Simulation summary

C5H12MnN2O9 (space group P-1) was studied in r2SCAN+U+rVV10, where its volume equals 9.2 Å³/atom. When it is measured, the volume is 9.84 Å³/atom (293 K, diffraction).
SrAgCrF6 (space group P21/c) was studied in r2SCAN+U, where its field gradient Vzz (Ag) equals -6.13 ×10²¹ V/m², its field gradient's asymmetry (Ag) equals 0.72, its field gradient Vzz (Sr) equals 5.30 ×10²¹ V/m², its field gradient's asymmetry (Sr) equals 0.34, its quadrupole coupling size (Sr) equals 39.1 MHz and its highest NQR line (Sr) equals 6.45 MHz.
Within DFT-r2SCAN, FeCo3 (space group P4/mmm) is found to have a log moment slope with log volume of 0.42 and a hydrostatic bulk modulus of 207 GPa.
Ba3MgGeN4 (space group Pnna) was studied in DFT-r2SCAN, where its hole mass (along c) equals 0.87 m_e, its hole mass (along a) equals 1.6 m_e and its hole mass (along b) equals 8.6 m_e.
HgGa2SeS3 (space group P1) was studied in DFT-r2SCAN, where its field gradient Vzz (Se) equals -16.5 ×10²¹ V/m² and its field gradient's asymmetry (Se) equals 0.42.
Na3Sr3Sb2P (space group P-62m) was studied in DFT-r2SCAN, where its r2SCAN gap without the coupling equals 1.59 eV.
Within DFT-r2SCAN, VCr3Pt12 (space group P4/mmm) is found to have a states at the Fermi level of 1.18 per eV per atom.
Nb4MnRh5 (space group P4/mmm) was studied in DFT-r2SCAN, where its field gradient Vzz (Mn) equals -0.24 ×10²¹ V/m², its field gradient's asymmetry (Mn) equals 0.04, its quadrupole coupling size (Mn) equals 1.94 MHz and its highest NQR line (Mn) equals 0.583 MHz.
C12H8ClN3OS (space group P-1) was studied in r2SCAN+rVV10, where its nearest neighbours (C–Cl) equals 1.74 Å.
Within DFT-r2SCAN, La3Ni2Ru2P4 (space group P-3m1) is found to have an interband ε2 (0.5 eV) of 43, an interband ε2 (0.75 eV) of 26, an interband ε2 (1 eV) of 18, an interband ε2 (1.25 eV) of 16, an interband ε2 (1.5 eV) of 15 and an interband ε2 (2 eV) of 13.
Within DFT-r2SCAN, Ba3Mg2Au4Zn2 (space group P-3m1) is found to have a reflectance (450 nm) of 65 %, a reflectance (550 nm) of 61 %, a reflectance (633 nm) of 64 % and a reflectance (650 nm) of 65 %.
Na2UPu2Se6 (space group C2/m) was studied in r2SCAN+rVV10, where its mean Bader basin volume (Na) equals 9.7 Å³, its mean Bader basin volume (U) equals 20.9 Å³, its mean Bader basin volume (Pu) equals 21.5 Å³ and its mean Bader basin volume (Se) equals 37.7 Å³.
Ni5CuGa4 (space group P4/mmm) was studied in DFT-r2SCAN, where its absorption of a small sphere in water (400 to 700 nm) equals 26 μm²/μm³ and its absorption of a small sphere in water (700 to 1350 nm) equals 6.4 μm²/μm³.
filled skutterudite BaFe4As12 was studied in DFT-r2SCAN, where its largest spin moment within a sphere equals 1.36 μB.
BaPdO3 (space group P63cm) was studied in DFT-r2SCAN, where its shear modulus equals 38.2 GPa, its Young's modulus equals 98.2 GPa, its Poisson ratio equals 0.29, its density equals 6.44 g/cm³, its hydrostatic bulk modulus equals 75.2 GPa and its universal anisotropy index equals 0.76.
Within DFT-r2SCAN, Hf3ZrCu2 (space group P4mm) is found to have a states at Fermi level with spin-orbit coupling of 0.45 per eV per atom and a cohesive energy with spin-orbit coupling of 5.39 eV/atom.
Within DFT-r2SCAN, Ti6CuSe2 (space group P-62m) is found to have an interband ε2 (3 eV) of 16 and an interband ε2 (5 eV) of 7.1.
Within r2SCAN+rVV10, Sb5Se8 (space group F-43m) is found to have an interband ε2 (3 eV) of 14 and an interband ε2 (5 eV) of 8.7.
double perovskite Ca2CrTaO6 was studied in r2SCAN+U, where its energy above hull equals 0.0 meV/atom, its density equals 5.92 g/cm³ and its formation energy with spin-orbit coupling equals -3.203 eV/atom.
BaHg2TcF8 (space group P-1) was studied in DFT-r2SCAN, where its nearest neighbours (Tc–F) equals 1.93 Å, its nearest neighbours (Hg–F) equals 2.10 Å and its nearest neighbours (Ba–F) equals 2.73 Å.
Within r2SCAN+rVV10 shifted to the HSE06 gap, C12H16N2O (space group P-1) is found to have a refractive index at 589 nm (at 30° from b) of 1.65, a refractive index at 589 nm (at 15° from a) of 1.77 and a refractive index at 589 nm (at 28° from c) of 1.95.
Within r2SCAN+rVV10, C14H14ClNO5 (space group P21) is found to have an electrons per atom (filled shells, N 2p) of 1.9, a band centre from the valence band top (filled shells, N 2p) of -8.50 eV, an electrons per atom (filled shells, Cl 3p) of 5.1 and a band centre from the valence band top (filled shells, Cl 3p) of -3.18 eV.
CsUH2Br8 (space group P-1) was studied in r2SCAN+rVV10, where its electrons per atom (filled shells, Cs 5p) equals 6.0, its band centre from the valence band top (filled shells, Cs 5p) equals -6.91 eV, its electrons per atom (filled shells, U 6d) equals 2.5, its electrons per atom (filled shells, U 5f) equals 2.8, its band centre from the valence band top (filled shells, U 5f) equals -0.87 eV and its electrons per atom (filled shells, H 1s) equals 0.5.
Within DFT-r2SCAN, CaZrSiO5 (space group C2/c) is found to have a distance to the next valence band of 0.03 eV.
Within DFT-r2SCAN, ScCr2C2 (space group Fddd) is found to have a plasma frequency of 2.20 eV, a rms Fermi velocity of 2.33 ×10⁵ m/s, a resistivity times mean free path of 26.1 ×10⁻¹⁶ Ω m², a lowest plasma frequency of 1.73 eV, a highest plasma frequency of 2.67 eV and a resistivity times mean free path along best axis of 19.7 ×10⁻¹⁶ Ω m².
Within DFT-r2SCAN, ordered Zn2In0.5Ga0.5 (space group F-43m) is found to have an absorption of a small sphere in water (400 to 700 nm) of 2.7 μm²/μm³ and an absorption of a small sphere in water (700 to 1350 nm) of 0.59 μm²/μm³.
Within DFT-r2SCAN, La2Rh4AuGe3 (space group P-4m2) is found to have a field gradient Vzz (La) of 4.44 ×10²¹ V/m², a field gradient's asymmetry (La) of 0.40, a quadrupole coupling size (La) of 22.1 MHz and a highest NQR line (La) of 4.66 MHz.
CuCoHfS4 (space group Imma) was studied in r2SCAN + spin-orbit coupling, where its r2SCAN gap with the coupling equals 0.32 eV.
AgSnSbTe3 (space group P21/m) was studied in r2SCAN+rVV10, where its electron mass (at 18° from a) equals 0.17 m_e, its electron mass (along b) equals 0.30 m_e and its electron mass (at 18° from the normal to the ab plane) equals 0.64 m_e.
Within DFT-r2SCAN, CuCoSe4 (space group P21/c) is found to have a field gradient Vzz (Cu) of 0.98 ×10²¹ V/m², a field gradient's asymmetry (Cu) of 0.90, a quadrupole coupling size (Cu) of 5.20 MHz, a highest NQR line (Cu) of 2.92 MHz, a field gradient Vzz (Co) of -2.14 ×10²¹ V/m² and a field gradient's asymmetry (Co) of 0.49.
Within DFT-r2SCAN, the 193Ir Mössbauer spectrum of Y3Mg3IrCuAg (space group P-6) is found to have an isomer shift against Ir metal (Ir) of 2.16 mm/s.
Within r2SCAN+U, MgCr3O(PO4)3 (space group P21/m) is found to have a net magnetic moment of 0.15 μB/atom.